Calculated properties

GGA-PBEsol predicts that a hexagonal MgIn2TiN4(11-20) slab (#187) (8.8 Å film) has a valence band maximum below the vacuum level of 4.5 eV.

optB88-vdW gives a sheet of Sn2Ge2Se3Te (Pm) (2 layers) (remark: doubtful) a valence band maximum below the vacuum level of 4.3 eV.

r2SCAN+rVV10 predicts that a cubic HfOS(001) slab (#198) (11.3 Å film) has a valence band maximum below the vacuum level of 5.3 eV.

GGA-PBEsol gives a monoclinic ordered Sn0.5Ge0.5Te(010) slab (#8) (4.3 Å film) a valence band maximum below the vacuum level of 4.5 eV.

WC gives a monoclinic BiS2(001) slab (#12) (22.0 Å film) a valence band maximum below the vacuum level of 4.9 eV.

r²SCAN gives a sheet of Pt4S4TeSe3 (remark: doubtful) a valence band maximum below the vacuum level of 6.6 eV.

PBE+D3(BJ) gives a theta-Al2O3(110) slab (11.4 Å film) a valence band maximum below the vacuum level of 6.5 eV.

rev-vdW-DF2 gives a nanosheet of monoclinic In3Se2S (#8) (1 layer) (remark: doubtful) a valence band maximum below the vacuum level of 6.3 eV.

rev-vdW-DF2 predicts that a nanosheet of monoclinic BiBr3 (#12) (2 layers) has a valence band maximum below the vacuum level of 7.2 eV.

GGA-PBEsol predicts that an orthorhombic CsSrBr3(100) slab (#62) (12.6 Å film) has a valence band maximum below the vacuum level of 6.7 eV.

PBE0@PBE predicts that a tetragonal KLiZnS2(100) slab (#119) (3.9 Å film) has a valence band maximum below the vacuum level of 6.0 eV.

GGA-PBE predicts that a monoclinic HfO2(001) slab (5.2 Å film) has a valence band maximum below the vacuum level of 7.1 eV.

HSE06@PBE predicts that the (11-20) surface of CdZnTe2 (R3m) (6.8 Å film) has a valence band maximum below the vacuum level of 5.7 eV.

PBE+D3(BJ) gives an orthorhombic In3PAsSb(010) slab (#44) (8.9 Å film) a valence band maximum below the vacuum level of 4.7 eV.

GGA-PBE predicts that the (11-20) surface of Pb3CdS4 (R-3m) (4.1 Å film) has a valence band maximum below the vacuum level of 4.9 eV.

DFT-LDA gives a nanosheet of hexagonal MoSeTe (#186) (2 layers) (remark: doubtful) a valence band maximum below the vacuum level of 5.7 eV.

PBE+D3(BJ) gives an orthorhombic SnGe5(010) slab (#44) (18.5 Å film, hydrogen-capped) a valence band maximum below the vacuum level of 4.1 eV.

WC gives an orthorhombic GeSi5(010) slab (#44) (11.6 Å film, hydrogen-capped) a valence band maximum below the vacuum level of 4.5 eV.

HSE predicts that a neutral Se-on-Te antisite (Se_{Te}) (next to 2 Bi and 1 Sc) in a sheet of BiScSeTe2 (20-atom cell) (remark: doubtful) has a valence band maximum below the vacuum level of 5.7 eV.

GGA-PBEsol gives a tetragonal ordered Al0.5Ga0.5N(100) slab (#115) (4.7 Å film) a valence band maximum below the vacuum level of 5.4 eV.

PBE+D3(BJ) predicts that the (11-20) surface of InGaPAs (R3m) (12.4 Å film) has a valence band maximum below the vacuum level of 5.1 eV.

PBE0@PBE predicts that the (001) surface of keatite (SiO2) (P43212) (9.1 Å film) has a valence band maximum below the vacuum level of 9.7 eV. Measurements on SiO2 (amorphous) find an ionisation energy of 9.4 eV.

DFT-LDA gives a (001)-oriented film of PbF2 (about 8 Å thick, with Sn for the outermost Pb) a valence band maximum below the vacuum level of 6.6 eV.

PBE0@PBE predicts that the (010) surface of GaB2N2As (Cm) (9.1 Å film) (remark: doubtful: the cells may differ in a second way, such as a distortion that only some of them made, so their differences needn't come from the stated change) has a valence band maximum below the vacuum level of 5.9 eV.

GGA-PBE gives a t-LaNbO4(001) slab (11.7 Å film) a valence band maximum below the vacuum level of 6.9 eV.

GGA-PBE predicts that a (110) slab of hawleyite (CdS) (10.3 Å film) has a valence band maximum below the vacuum level of 5.9 eV. Experimentally, CdS (phase not stated) has an ionisation energy of 6.7 eV (single crystal, (110) face, 1x1 surface).

GGA-PBEsol predicts that a trigonal SrZn2Sb2(11-20) slab (#164) (9.0 Å film) has a valence band maximum below the vacuum level of 3.8 eV.

GGA-PBEsol predicts that a ZnO(10-10) slab (8.4 Å film) has a valence band maximum below the vacuum level of 5.9 eV. When the (10-10) surface of ZnO (P63mc) is measured, the ionisation energy is 7.82 eV ((10-10) face).

DFT-LDA predicts that the (010) surface of GeSc2SeTe3 (Imm2) (5.7 Å film) has a valence band maximum below the vacuum level of 4.8 eV.

r²SCAN predicts that a (100) slab of cassiterite (SnO2) (14.5 Å film) has a valence band maximum below the vacuum level of 8.4 eV. In the lab, SnO2 (rutile, P42/mnm) shows an ionisation energy of 8.5 eV.

GGA-PBEsol predicts that an orthorhombic Nb2O5(010) slab (#59) (19.5 Å film) has a valence band maximum below the vacuum level of 5.6 eV. Experiment gives Nb2O5 (phase not stated) an ionisation energy of 7.79 eV.

revPBE gives the (11-20) surface of HgZnSe2 (P3m1) (8.3 Å film) a valence band maximum below the vacuum level of 5.5 eV.